Calculated properties

- Sn2GeSi3N8 (R3m): GGA-PBEsol Debye temperature (elastic) 770.7 K
- CuPt-ordered In0.5Al0.5P(11-20), film 4.0 angstroms in thickness: r²SCAN+SOC EA 3.6 eV
- WP (P-6m2), neutral interstitial carbon (C(i)), 36-atom cell, W-rich growth conditions: WC (remark: doubtful: it includes the strain energy of another functional's geometry) E_form 3.5 eV
- TiTaMo2 (Fm-3m), substitutional hafnium impurity at the titanium site (Hf(Ti)), 1 in every 8 substituted: GGA-PBEsol substitution energy E_sub 0.2 eV
- SnC (P3m1): GGA-PBEsol electronic DOS in a window of about ±0.4 eV centered on the Fermi energy 0.112 states/eV per atom
- LaCuGe(11-20) (P63/mmc), film 4.3 angstroms in thickness: GGA-PBEsol (remark: doubtful) electronic DOS in a window of about ±0.2 eV centered on the Fermi energy 0.313 states/eV per atom
- WMoSe3Te (C2/m): SevenNet-l3i5+D3(BJ) (machine-learned potential) volume 21 Å³/atom
- CoI2 (P-3m1): rev-vdW-DF2 volume 27 Å³/atom
- TiSiC2(11-20) (P63mc), film 6.4 angstroms in thickness: PET-OMAD-S (machine-learned potential) surface energy per unit area 1.9 J/m²
- TiCrI6 (R3), freestanding sheet, 1 ML: PBE+D3(BJ) cleaving energy 0.3 J/m²
- VWSi4(110) (C2/m), film 11.7 angstroms in thickness: GGA-PBEsol surface energy per unit area 2.5 J/m²
- KI (Fm-3m), (001) surface, 17.5 Å film: GGA-PBE valence band maximum below the vacuum level 5.7 eV [experiment: KI (Fm-3m): ionisation energy 7 eV (approximate intrinsic photoelectric threshold, photoemission threshold)]
- AuCuGe2(10-10) (P-3m1), film 10.3 angstroms in thickness: GGA-PBE calculated Eg 0.0 eV
- ordered Cd0.5Zn0.5S(11-20) (R3m), film 9.8 angstroms in thickness: PET-OMAD-S (machine-learned potential) surface energy per unit area 0.4 J/m²
- A15 Nb3Pt (Pm-3n): MS2 electronic DOS in a window of about ±0.4 eV centered on the Fermi energy 1.094 states/eV per atom
- α-CuInSe2(110), film 4.1 angstroms in thickness: GGA-PBE surface energy per unit area 0.3 J/m²
- Nb2SC MAX phase, neutral carbon interstitial (C(i)), cell size N_atoms = 32: GGA-PBEsol maximum host-atom displacement 0.690 Å
- CdZn2S2Se(11-20) (P3m1), film 5.9 angstroms in thickness: vdW-DF valence band maximum below the vacuum level 6.0 eV
- Fe3Ni20B6 (Fm-3m), Pt substituting for Ni (3-fold site), 1 in 20: MACE-MPA-0 (machine-learned potential) substitution energy E_sub 0.0 eV
- MgZn2O3 (P3m1), In substituting for Zn (site 4 of 4), 1 in 12: GGA-PBEsol a 3.281 Å, cell length c 15.63 Å, mean distance between the dopant and its 4 nearest neighbours 2.109 Å, ΔV_atom/V_atom 2.411 %
- MgCo2S4 (Fd-3m), neutral interstitial copper (Cu(i)), cell size N_atoms = 28: r²SCAN M_tot per cell 0.906 μ_B, maximum atom-resolved spin moment 0.820 μ_B
- orthorhombic NaTaO3 (Pnma): PET-OMAD-S (machine-learned potential) volume 12 Å³/atom [experiment: volume 11.74 Å³/atom (diffraction)]
- HfTiN2 (P-6m2): PET-MAD-S 1.6 (machine-learned potential) bulk modulus B0 234 GPa
- BaCu2PAs (I4mm), substitutional antimony impurity at the arsenic site (Sb(As)), 1 in every 5 substituted: GGA-PBEsol electronic DOS in a window of about ±0.4 eV centered on the Fermi energy 0.450 states/eV per atom